Simulation summary

According to DFT (PBE), NdFeSi (space group P4/nmm) has a total magnetic moment per atom of 1.1 μ_B/atom. When NdFeSi (P4/nmm) is measured, the saturation moment per atom is 0.467 μB (PbFCl type).
At the DFT (PBEsol) level, α-MnAs (space group P6_3/mmc) shows a total magnetic moment per atom of 1.2 μ_B/atom. In the lab, it shows a net moment of 1.7 μB/atom (extrapolated to 0 K, on a single crystal).
At the r2SCAN meta-GGA level, CaNiSi2O6 (space group C2/c) ([001] axis strained uniaxially by +1%) shows a total magnetic moment per atom of 0.2 μ_B/atom.
At the DFT (PBE) level, BaCaCr2O6 (space group P4/mmm) (remark: not the ground state) shows a total magnetic moment per atom of 0.4 μ_B/atom.
According to WC, cubic LaFeO3 (space group Pm-3m) has a total magnetic moment per atom of 0.6 μ_B/atom. When LaFeO3 (orthorhombic perovskite, Pnma) is measured, the saturation moment per atom is 0.0088 μB (single crystal, in a saturating field, weak ferromagnetic moment of canted antiferromagnet, bulk).
At the r2SCAN meta-GGA level, L12 Fe3Pt (space group Pm-3m) shows a total magnetic moment per atom of 2.3 μ_B/atom. In experiments on it, the saturation moment per atom is 2.24 μB (Cu3Au type, 0 K, ordered state).
According to RPBE, FeCoPtNi (space group Pmmm) has a total magnetic moment per atom of 1.5 μ_B/atom. In the lab, FeCoPtNi (alloy, Fm-3m) shows a saturation moment per atom of 1.452 μB (50 K, isothermal magnetization).
At the DFT (PBEsol) level, CdZnMn4O8 (space group F222) (-1.5% (001) biaxial strain) shows a total magnetic moment per atom of 0.0 μ_B/atom.
According to RPBE, Fe2NCl (space group P3m1) (on the lattice of Co2NCl) has a total magnetic moment per atom of 1.3 μ_B/atom.
According to DFT-LDA, a sheet of VSnSe4 (-2% uniaxial strain along a shortest lattice vector) has a total magnetic moment per atom of 0.0 μ_B/atom.
According to r2SCAN meta-GGA, FePt (space group Pm-3m) (remark: not the ground state) has a total magnetic moment per atom of 1.8 μ_B/atom. As measured, FePt (P4/mmm) has a net moment of 1.7 μB/atom.
At the DFT (PBE) level, ZrVN2 (space group P4/mmm) shows a total magnetic moment per atom of 0.3 μ_B/atom.